Computed values

BePr3PTe4 [P-43m] / PET-OMat-S (machine-learned potential) (remark: without LO-TO splitting) / highest-frequency Γ mode without LO–TO splitting: 505 cm^-1
ε-FeSi [P2_13], ε_[111] = -4.5%, uniaxial / r2SCAN meta-GGA (remark: without LO-TO splitting) / highest-frequency Γ mode without LO–TO splitting: 536 cm^-1; vs experiment: unstrained FeSi (cubic, P213): highest zone-centre phonon = 466 cm⁻¹ (single crystal, 20 K, infrared reflectivity with Kramers-Kronig analysis)
β-Sn [I4_1/amd], ε_[110] = -1.6%, uniaxial / GGA-PBEsol (remark: without LO-TO splitting) / highest-frequency Γ mode without LO–TO splitting: 138 cm^-1; vs experiment: unstrained Sn (beta-Sn, body-centred tetragonal, I41/amd): highest zone-centre phonon = 125.1 cm⁻¹ (300 K, Raman scattering)
Rb2TeCl3Br3 [R3m] / GGA-PBEsol (remark: without LO-TO splitting) / highest-frequency Γ mode without LO–TO splitting: 257 cm^-1
GeSi2 [C2/m], ε_[100] = +1.2%, uniaxial / Tersoff (force field) (remark: without LO-TO splitting) / highest-frequency Γ mode without LO–TO splitting: 523 cm^-1
NaCl-type HfC, ε_[001] = -3%, uniaxial / optB88-vdW (remark: without LO-TO splitting) / highest-frequency Γ mode without LO–TO splitting: 531 cm^-1
Al4PN3 [P-43m] / MACE-MPA-0 (machine-learned potential) (remark: without LO-TO splitting) / highest-frequency Γ mode without LO–TO splitting: 568 cm^-1
BaZrO2Se [P4/mmm], under an applied pressure of 10 GPa / r2SCAN meta-GGA (remark: without LO-TO splitting) / highest-frequency Γ mode without LO–TO splitting: 394 cm^-1
Mg3ZnO4 [R-3m] / GGA-PBE (remark: without LO-TO splitting) / highest-frequency Γ mode without LO–TO splitting: 634 cm^-1
zincblende GaP / GGA-PBE (remark: without LO-TO splitting) / highest-frequency Γ mode without LO–TO splitting: 345 cm^-1; vs experiment: highest zone-centre phonon = 367 cm⁻¹ (zinc blende, Raman spectroscopy)
tetragonal CsO2 [I4/mmm] / DFT-LDA (remark: without LO-TO splitting) / highest-frequency Γ mode without LO–TO splitting: 1204 cm^-1; vs experiment: highest zone-centre phonon = 1134 cm⁻¹ (powder, 295 K, Raman)
AgCo2 [P-3m1], on the lattice of RhCo2 / PET-OMat-S (machine-learned potential) (remark: without LO-TO splitting) / highest-frequency Γ mode without LO–TO splitting: 332 cm^-1
ZrN [P6_3/mmc], ε_[0001] = +1%, uniaxial / SevenNet-0 (machine-learned potential) (remark: without LO-TO splitting) / highest-frequency Γ mode without LO–TO splitting: 370 cm^-1
BPS4 [I222] / r²SCAN+D3(BJ) (remark: without LO-TO splitting) / highest-frequency Γ mode without LO–TO splitting: 736 cm^-1
MnNi2 [P-3m1] / r2SCAN meta-GGA (remark: without LO-TO splitting) / highest-frequency Γ mode without LO–TO splitting: 290 cm^-1
2H-SnS2 [P-3m1], +4.5% shear strain between [11-20] and [1-100] / PBE+D3(BJ) (remark: without LO-TO splitting) / highest-frequency Γ mode without LO–TO splitting: 336 cm^-1; vs experiment: unstrained SnS2 (P-3m1): highest zone-centre phonon = 339 cm⁻¹ (single crystal, room-temperature far-infrared reflectivity)
Ag2In3 [P-3m1] / PET-OMat-S (machine-learned potential) (remark: without LO-TO splitting) / highest-frequency Γ mode without LO–TO splitting: 145 cm^-1
Si3C5 [P-43m] / r2SCAN meta-GGA (remark: without LO-TO splitting) / highest-frequency Γ mode without LO–TO splitting: 916 cm^-1
half-Heusler HfNiSi, under an applied pressure of 8 GPa / GGA-PBEsol (remark: without LO-TO splitting) / highest-frequency Γ mode without LO–TO splitting: 334 cm^-1
TaVN2 [Pmm2], uniaxial strain ∥ [100]: -3%, transverse dimensions constant / GGA-PBE (remark: without LO-TO splitting) / highest-frequency Γ mode without LO–TO splitting: 643 cm^-1
Hf3TaC4 [Pm-3m] / MACE-MPA-0 (machine-learned potential) (remark: without LO-TO splitting) / highest-frequency Γ mode without LO–TO splitting: 613 cm^-1
HfSnGe2O8 [I-4] / MACE-MPA-0 (machine-learned potential) (remark: without LO-TO splitting) / highest-frequency Γ mode without LO–TO splitting: 741 cm^-1
Ga2Al3P3As2 [Cm] / SevenNet-0 (machine-learned potential) (remark: without LO-TO splitting) / highest-frequency Γ mode without LO–TO splitting: 395 cm^-1
Pb7Sn [P3m1] / PET-OMat-S (machine-learned potential) (remark: without LO-TO splitting) / highest-frequency Γ mode without LO–TO splitting: 129 cm^-1
CsCuMoS4 [F-43m] / PET-OMat-S (machine-learned potential) (remark: without LO-TO splitting) / highest-frequency Γ mode without LO–TO splitting: 503 cm^-1
PbCoSO [Cmcm] / MACE-MPA-0 (machine-learned potential) (remark: without LO-TO splitting) / highest-frequency Γ mode without LO–TO splitting: 323 cm^-1
YScGa2N4 [I-4] / PET-OMat-S+D3(BJ) (machine-learned potential) (remark: without LO-TO splitting) / highest-frequency Γ mode without LO–TO splitting: 600 cm^-1
Cs4BiTaCl12 [R-3m] / MACE-MPA-0 (machine-learned potential) (remark: doubtful: it relaxed to a cell whose proportions differ from the given one's by over 8%; without LO-TO splitting) / highest-frequency Γ mode without LO–TO splitting: 337 cm^-1
ZrO2 [P42/nmc] / GGA-PBE (remark: without LO-TO splitting) / highest-frequency Γ mode without LO–TO splitting: 619 cm^-1; vs experiment: highest zone-centre phonon = 648 cm⁻¹ (tetragonal, powder, Raman spectroscopy)
CsLiNb2S6 [R32] / MACE-MPA-0 (machine-learned potential) (remark: without LO-TO splitting) / highest-frequency Γ mode without LO–TO splitting: 379 cm^-1
Zn6Se5Te [R3] / Stillinger-Weber (force field) (remark: without LO-TO splitting) / highest-frequency Γ mode without LO–TO splitting: 329 cm^-1
CoPd2Si6 [I4/mmm] / PET-OMat-S (machine-learned potential) (remark: without LO-TO splitting) / highest-frequency Γ mode without LO–TO splitting: 364 cm^-1